r²SCAN+rVV10 predicts that InB3N2P2 in Pmm2 has a reflectance (589 nm) of 32.61 %, a refractive index n (λ = 589 nm) of 3.071, an extinction coefficient k at 589 nm of 1.286, a refractive index n (λ = 193 nm) of 2.262 and an extinction coefficient k at 193 nm of 0.679.
PBEsol+D3 predicts that InGaZnO4 in R3m ((10-10)-plane biaxial strain: +1.5%) has an electron effective mass of 0.18 m0. As measured, unstrained InGaZnO4 (amorphous) has an electron mass of 0.34 m_e.
DFT-PBEsol gives MnFe2Co4Ni2 in P3m1 (remark: doubtful) a DOS within ~0.2 eV of EF of 1.367 states/eV per atom, a spin polarization around the Fermi energy of -32.38 %, an isotropic shear modulus μ (Hill approximation) of 94.52 GPa, a polycrystalline Young's modulus (Hill) of 246.7 GPa, an elastic stiffness c11 of 375.1 GPa and an elastic stiffness c12 of 162.0 GPa.
PET-OMat-S (machine-learned potential) predicts that MgCoPd2B in P4/mmm has a lowest Γ-point phonon frequency excluding acoustic modes (imaginary reported as negative) of 48.78 cm^-1.
DFT-r2SCAN gives Ag7Zr6F31 in R-3 (ε_[11-20] = +1%, uniaxial) a strain energy Es of 0.332 meV/atom and a uniaxial stress σ (positive in tension) of 0.848 GPa.
mBJ predicts that Al4Se4TeS in Pmm2 (+3% biaxial strain in the (100) plane) has a direction-averaged hole mass mh (harmonic mean) of 2.086 m0.
DD-PBE0 predicts that Na2MnSnTe4 in P-4 (remark: doubtful: the result may have an error that comes from the set-up or the analysis) has an absorption edge at α = 10 μm⁻¹ of 1.271 eV.
r²SCAN+D3(BJ) gives C30H12O4 in P-1 a volume of 9.5 Å³/atom. Measurements on C30H12O4 (P-1) find a volume of 9.88 Å³/atom (298 K, diffraction).
DFT-r2SCAN predicts that CdFeC2O6 in R-3 (↑↓↑↓ spin stacking of (10-10) planes) has a total magnetic moment per atom of 0.00 Bohr magnetons per atom.
DFT-r2SCAN predicts that Y9Al3SO2 in P-3m1 has a DOS within ~0.4 eV of EF of 0.614 states/eV per atom.
rMS-RPBEl predicts that GaAl5SbAs5 in Pmm2 (shear strain of +1.5% between the [100] and [010] directions) has an electron effective mass of 0.19 m0.
DFT-HSE06 gives NbSn4S8Se2 in P3m1 a DOS within ~0.4 eV of EF of 0.114 states/eV per atom.
PET-OMat-S (machine-learned potential) predicts that VRu2TiN4 in P3m1 has a formation enthalpy of -0.37 eV atom⁻¹.
r²SCAN+D3(BJ) predicts that α-Bi2SeO5 in Aem2 (remark: doubtful) has an electron effective mass of 0.75 m0.
GLLB-SC gives HgZn4SeTe4 in Cm a direction-averaged hole mass mh (harmonic mean) of 0.418 m0.
DFT-HSE06 predicts that CaMoS4 in I41/a has a calculated band gap of 1.31 eV.
LAK predicts that Ta4NbGa3 in I4/mmm has a formation enthalpy of -0.19 eV atom⁻¹.
evGW0@r²SCAN gives Cu2CdSnS2Se2 in Pc a calculated band gap of 0.35 eV.
PBEsol+DMFT predicts that CoFe in C2/m ((001)-plane biaxial strain: +1.5%) has a largest screened d-shell local moment in the paramagnetic phase of 0.725 μ_B, a max. instantaneous d moment of 1.972 μ_B and a quasiparticle mass renormalisation of 1.805.
vdW-DF-C09 gives Zr4HfAlN6 in C2/m (remark: doubtful: it includes the strain energy of another functional's geometry) a formation enthalpy of -1.72 eV atom⁻¹.
DFT-r2SCAN predicts that Ta3Ir4Co in P4/mmm has a mass per unit volume of 18.77 g cm⁻³, an average nearest-neighbor distance ⟨dNN⟩ of 2.721 Å, a cell length a of 2.853 Å, a cell parameter along the c axis of 14.90 Å and a ⟨dNN⟩ (Co site, 12-fold coordination) of 2.688 Å.
SevenNet-0 (machine-learned potential) gives Pb2SnCdTe4 in R-3m an isotropic shear modulus μ (Hill approximation) of 16.25 GPa, a polycrystalline Young's modulus (Hill) of 42.98 GPa, an elastic stiffness c11 of 59.56 GPa, an elastic stiffness c12 of 30.81 GPa, an elastic stiffness c13 of 31.38 GPa and an elastic stiffness c33 of 56.78 GPa.
DFT-r2SCAN gives β-CuAlO2 a formation enthalpy of -2.14 eV atom⁻¹.
DFT-HSE06 predicts that Ti3Si2GeN8 in Cm (10 GPa) has a calculated Eg^dir of 2.313 eV and a direction-averaged hole mass mh (harmonic mean) of 0.766 m0.
DFT (LDA) gives ordered Mg0.5Cd0.5S in P3m1 (lattice parameters set to MgZnS2 values) (remark: without LO-TO splitting) a maximum zone-center phonon frequency (no LO-TO splitting) of 422 cm^-1.
DFT-r2SCAN gives SrPt3B in P4mm a DOS within ~0.2 eV of EF of 0.340 states/eV per atom, an isotropic shear modulus μ (Hill approximation) of 50.55 GPa, a polycrystalline Young's modulus (Hill) of 137.0 GPa, an elastic stiffness c11 of 213.6 GPa, an elastic stiffness c12 of 139.2 GPa and an elastic stiffness c13 of 123.3 GPa.
DFT-PBEsol gives CoPt6Al in P4/mmm a calculated band gap of 0.00 eV.
DFT-PBEsol gives MgSiB4 in P6/mmm (remark: without LO-TO splitting) a maximum zone-center phonon frequency (no LO-TO splitting) of 936 cm^-1.
LAK predicts that CsKInBi in R3m has a direction-averaged hole mass mh (harmonic mean) of 0.562 m0.
PET-OMat-S (machine-learned potential) gives VTiTaGe3 in Imm2 a volume of 17.2 Å³/atom.
DFT-r2SCAN predicts that MgBeZn4S6 in Cm (ε_[100] = +1%, uniaxial) has a volume of 19.2 Å³/atom.
DFT-PBEsol predicts that ordered In0.6Ga0.4As in P4/mmm has a mass per unit volume of 6.243 g cm⁻³, an average nearest-neighbor distance ⟨dNN⟩ of 2.628 Å, a cell length a of 3.655 Å, a cell parameter along the c axis of 17.09 Å and a mean distance between the As site and its first-shell neighbors of 3.373 Å.